Computed values

| crystal | symmetry | case | experiment | method | remark | result |
|---|---|---|---|---|---|---|
| roquesite (InCuS2) | - | (110)-oriented surface, slab thickness = 9.9 Å | bulk InCuS2 (I-42d): band gap = 1.5 eV (optical absorption and thermoreflectance) | r2SCAN | - | theoretical band gap 0.8 eV |
| cubic TaC | - | N_C, on 1 of 16 sublattice sites | - | PBEsol | - | density of states N(E) averaged over approximately E_F ± 0.4 eV 0.295 states/eV per atom |
| CrTa2Si6 | #21 | (001)-oriented surface, slab thickness = 19.4 Å | - | r²SCAN+rVV10 | doubtful | theoretical band gap 0.0 eV |
| fluorite CdF2 | - | (111)-oriented surface, slab thickness = 9.5 Å | CdF2 (fluorite, Fm-3m): electron affinity = 4 eV (single crystal, photoemission yield) | HSE06@PBE | - | electron affinity χ 4.9 eV |
| SnSb2S2Te2 | #160 | P_Te (3-fold site), on 1 of 8 sublattice sites | - | PET-MAD-S 1.6 (machine-learned potential) | doubtful: it includes the strain energy of another functional's geometry | ΔE_sub 0.5 eV |
| NbLuO4 | #141 | (110)-oriented surface, slab thickness = 5.0 Å | - | PBE | - | electron affinity χ 3.4 eV |
| ordered ZnS0.5Se0.5 | #115 | S_Se (q = 0), 32-atom host supercell | - | PBEsol | - | mean outward relaxation of the nearest neighbours around the defect -0.089 Å; maximum change in position of a host atom 0.089 Å |
| HfZrN2 | C2/m | C substituting for N (next to 3 Hf and 3 Zr), 25% C | - | r2SCAN | - | density of states N(E) averaged over approximately E_F ± 0.4 eV 0.269 states/eV per atom |